Calculated properties

Crystal  Symmetry  Functional  Volume [Å³/atom]  experimental value
In₃VO₆  R3, #146  MACE-MPA-0 (machine-learned potential)  12.5  -
HfZn3AlGa2  C2/m  OFR2  17.4  -
Sb2SeTe2  P2/m  HSE06+D3  30.5  Sb2SeTe2 (R-3m): volume = 30.32 Å³/atom (302 K, diffraction)
Au3AgIn3Sn  Pmm2  r²SCAN  21.3  -
HgAg₂SiS₄  I-42m, #121  GGA-PBEsol  21.7  -
ordered Ga₀.₄Al₀.₆Sb₀.₄P₀.₆  Cm, #8  MACE-MPA-0 (machine-learned potential)  23.9  -
Ru₂BC₃  Fmm2, #42  LDA  8.5  -
Al₃Sc₅  I4/mmm, #139  r2SCAN+rVV10  20.5  -